{"compound": "Pb₃Ge₃S₂Se₂Te₂", "space_group": "Cm, no. 8", "method": "r2SCAN meta-GGA", "volume per atom [Å^3/atom]": 28.2}
{"compound": "Mg6Al2N", "space_group": "Fm-3m", "method": "r2SCAN+D4", "volume per atom [Å^3/atom]": 17.9}
{"compound": "TiSnPtS6", "space_group": "R3", "method": "DFT-LDA", "volume per atom [Å^3/atom]": 19.5}
{"compound": "Cs2Ag2TiSe4", "space_group": "C222", "method": "DFT (PBEsol)", "volume per atom [Å^3/atom]": 29.4}
{"compound": "Mo2CuAl", "space_group": "P4/mmm", "method": "EAM (force field)", "volume per atom [Å^3/atom]": 16.0}
{"compound": "diamond (carbon)", "system": "ε_[111] = +1.2%, uniaxial", "experimental value": "unstrained C (Fd-3m): volume = 5.67 Å³/atom (diffraction)", "method": "rev-vdW-DF2", "volume per atom [Å^3/atom]": 5.8}
{"compound": "RbCl (rubidium chloride)", "space_group": "R3m, no. 160", "experimental value": "RbCl (Fm-3m): volume = 35.60 Å³/atom (diffraction)", "method": "DFT (PBEsol)", "volume per atom [Å^3/atom]": 35.0}
{"compound": "FeCd₃Se₄", "space_group": "P4̄2m, no. 111", "method": "HSE06 hybrid DFT", "volume per atom [Å^3/atom]": 27.7}
{"compound": "CaAl2As2", "space_group": "R-3m", "method": "WC", "volume per atom [Å^3/atom]": 23.2}
{"compound": "FeIr7", "space_group": "Fm-3m", "method": "mBEEF", "remark": "not the ground state", "volume per atom [Å^3/atom]": 13.5}
{"compound": "BiSb3Te4I4", "space_group": "P3m1", "method": "r2SCAN+D3(BJ)", "volume per atom [Å^3/atom]": 37.0}
{"compound": "InNbO4", "space_group": "P2/c", "system": "at 2 GPa", "experimental value": "InNbO4 (P2/c) at ambient pressure: volume = 11.96 Å³/atom (diffraction)", "method": "DFT (PBEsol)", "volume per atom [Å^3/atom]": 11.9}
{"compound": "Li₂MgGeS₂Se₂", "space_group": "C2, no. 5", "method": "PET-OMAD-S (machine-learned potential)", "volume per atom [Å^3/atom]": 21.9}
{"compound": "MgHfIrGa", "space_group": "F4̄3m, no. 216", "method": "DFT-LDA", "volume per atom [Å^3/atom]": 16.0}
{"compound": "BaIrF₆ (barium hexafluoroiridate(IV))", "space_group": "R3̄m, no. 166", "experimental value": "BaIrF6 (R-3): volume = 14.38 Å³/atom (293 K, diffraction)", "method": "optPBE-vdW", "volume per atom [Å^3/atom]": 15.2}
{"compound": "Ge2SiC", "space_group": "P-4m2", "system": "+2.25% uniaxial strain along [110]", "method": "PET-OMat-S (machine-learned potential)", "volume per atom [Å^3/atom]": 17.0}
{"compound": "B3 magnesium oxide", "experimental value": "MgO (Fm-3m): volume = 9.35 Å³/atom (300 K, diffraction)", "method": "DFT-LDA", "volume per atom [Å^3/atom]": 11.5}
{"compound": "SrRu2As2", "space_group": "I4/mmm", "method": "r2SCAN meta-GGA", "volume per atom [Å^3/atom]": 19.9}
{"compound": "RbLuO₂", "space_group": "P6₃/mmc, no. 194", "experimental value": "RbLuO2 (R-3m): volume = 15.98 Å³/atom (diffraction)", "method": "PET-OMAD-S (machine-learned potential)", "volume per atom [Å^3/atom]": 15.9}
{"compound": "ordered CaHg₀.₅Zn₀.₅Te₂", "space_group": "R3m, no. 160", "method": "DFT (PBEsol)", "volume per atom [Å^3/atom]": 36.4}
{"compound": "Rb₂Sc₂F₄Br₃Cl", "space_group": "I4mm, no. 107", "system": "-1.5% isotropic strain within the (001) plane", "method": "DFT (PBEsol)", "volume per atom [Å^3/atom]": 23.7}
{"compound": "lithium niobate-type magnesium titanate", "system": "ε_[0001] = -1%, uniaxial", "experimental value": "unstrained MgTiO3 (R-3): volume = 10.25 Å³/atom (diffraction)", "method": "rigid-ion Morse (force field)", "volume per atom [Å^3/atom]": 10.2}
{"compound": "beta-silicon nitride", "experimental value": "volume = 10.42 Å³/atom (diffraction)", "method": "PET-OMat-S (machine-learned potential)", "volume per atom [Å^3/atom]": 10.6}
{"compound": "ordered CdSe₀.₅Te₀.₅", "space_group": "P3m1, no. 156", "method": "optB88-vdW", "volume per atom [Å^3/atom]": 33.1}
{"compound": "PbGeO4", "space_group": "P21/c", "method": "DFT-LDA", "volume per atom [Å^3/atom]": 10.6}
{"compound": "Sr2TeI2", "space_group": "R-3m", "method": "DFT-LDA", "volume per atom [Å^3/atom]": 39.1}
{"compound": "Ga4PAs3", "space_group": "Pmm2", "method": "r2SCAN meta-GGA", "volume per atom [Å^3/atom]": 22.1}
{"compound": "ordered Mg₀.₄Cd₀.₄Zn₀.₂Te", "space_group": "R3m, no. 160", "method": "r2SCAN meta-GGA", "volume per atom [Å^3/atom]": 33.3}
{"compound": "SbSBr (antimony sulfobromide)", "space_group": "C2/m, no. 12", "system": "at 2 GPa", "experimental value": "SbSBr (Pnma) at ambient pressure: volume = 26.18 Å³/atom (diffraction)", "method": "HSE06+D3", "volume per atom [Å^3/atom]": 25.2}
{"compound": "ordered Ga₁.₅Al₀.₅Se₀.₅Te₁.₅S", "space_group": "Cm, no. 8", "method": "DFT (PBEsol)", "volume per atom [Å^3/atom]": 26.6}
{"compound": "Mg₃N₂ (magnesium nitride)", "space_group": "R3̄c, no. 167", "system": "ε_[0001] = +0.5%, uniaxial", "method": "PET-MAD-S 1.6+D3(BJ) (machine-learned potential)", "volume per atom [Å^3/atom]": 11.8}
{"compound": "PtNiGe₂Si₂", "space_group": "R3̄m, no. 166", "method": "HISS", "volume per atom [Å^3/atom]": 15.3}